When MgZrRhIn (F-43m) is calculated with r2SCAN, the a-axis lattice constant is 6.599 Å, the density is 7.702 g/cc, the average nearest-neighbor distance is 2.858 Å and the minimum atomic pair distance r_min is 2.858 Å.

When La2ZnGe (Fm-3m) is calculated with r2SCAN, the a-axis lattice constant is 7.490 Å.

We ran HSE06 on a Mg_Ag center in Ag3S3SeV (R3m) (substitution level 1/12) and found that its a-axis lattice constant is 8.757 Å, its c-axis length is 10.28 Å, its doped-site bond distance d_avg, averaged over the 4 nearest neighbours is 2.472 Å and its change in average atomic volume is 0.144 %.

When In substituting for Pb (site 2 of 7) in Pb7SnSe3Te5 (P1) (1 in 14) is calculated with r2SCAN, the a-axis lattice constant is 4.509 Å, the cell parameter along the b axis is 7.803 Å, the c-axis length is 15.54 Å, the doped-site bond distance d_avg, averaged over the 6 nearest neighbours is 3.100 Å and the change in average atomic volume is -0.752 %.

We ran HSE06+D3 on hafnium(IV) iodide (P2/c) and found that its a-axis lattice constant is 7.400 Å, its cell parameter along the b axis is 8.688 Å, its c-axis length is 7.091 Å and its conventional-cell β is 107.6 °.

We ran HSE06 on Hg6S5Se3TeZn3 (Cm) (distant pair) and found that its a-axis lattice constant is 13.85 Å, its cell parameter along the b axis is 12.51 Å, its c-axis length is 11.89 Å and its minimum Te–Te separation is 6.799 Å.

We ran r2SCAN on a Li_Fe center in alpha-iron (substitution level 1/32) and found that its a-axis lattice constant is 2.867 Å, its doped-site bond distance d_avg, averaged over the 8 nearest neighbours is 2.469 Å and its change in average atomic volume is -0.049 %.

We ran r2SCAN on a Ni_Pt center (site 1 of 5) in Pt14VZn (P4/mmm) (substitution level 1/28) and found that its a-axis lattice constant is 5.509 Å, its c-axis length is 7.841 Å, its doped-site bond distance d_avg, averaged over the 12 nearest neighbours is 2.750 Å and its change in average atomic volume is -0.697 %.

When a (110) film of Al2MnV (film thickness ~12 Å) is calculated with PBEsol, the a-axis lattice constant is 4.146 Å, the cell parameter along the b axis is 5.863 Å, the average nearest-neighbor distance is 2.475 Å and the thickness d from the bottommost to the topmost atom is 10.98 Å.

We ran r2SCAN on an As_Ge center (site 3 of 10) in Ge5Sn2 (Cm) (substitution level 1/30) and found that its a-axis lattice constant is 7.301 Å, its cell parameter along the b axis is 4.207 Å, its c-axis length is 24.25 Å, its doped-site bond distance d_avg, averaged over the 4 nearest neighbours is 2.623 Å and its change in average atomic volume is 0.589 %.

When Br substituting for S (site 3 of 3) in La3TiAlS7 (P63) (1 in 14) is calculated with r2SCAN, the a-axis lattice constant is 10.15 Å, the c-axis length is 6.305 Å, the mean nearest-neighbor distance d_NN of the dopant site is 2.502 Å and the change in average atomic volume is 0.403 %.

When BaZnO2 (P3121) is measured, a = 5.886, c = 6.734 Å (diffraction). We ran HSE06 on BaZnO2 (P3121) and found that its a-axis lattice constant is 5.887 Å, its c-axis length is 6.726 Å, its density is 5.791 g/cc, its average nearest-neighbor distance is 2.110 Å and its average distance d_avg from Zn to the 4 nearest atoms is 1.978 Å.

We ran HSE06 on a Cl_S center in CdCs2S2 (Ibam) (substitution level 1/12) and found that its a-axis lattice constant is 7.792 Å, its cell parameter along the b axis is 13.94 Å, its c-axis length is 6.673 Å and its change in average atomic volume is 2.092 %.

When ordered Sn0.0625Si0.4375Ge0.5 (P-42m) is calculated with r2SCAN, the a-axis lattice constant is 5.610 Å and the c-axis length is 11.22 Å.

We ran r2SCAN on a Fe_Pd center in Ag2BaIn4Pd (R-3m) (substitution level 1/4) and found that its a-axis lattice constant is 4.679 Å, its c-axis length is 31.12 Å, its doped-site bond distance d_avg, averaged over the 8 nearest neighbours is 2.828 Å and its change in average atomic volume is -0.162 %.

We ran r2SCAN on a Zn_Ga center (13-fold site) in Co2Ga4RuY (R-3m) (substitution level 1/16) and found that its a-axis lattice constant is 4.053 Å, its c-axis length is 25.83 Å, its doped-site bond distance d_avg, averaged over the 13 nearest neighbours is 2.713 Å and its change in average atomic volume is -0.063 %.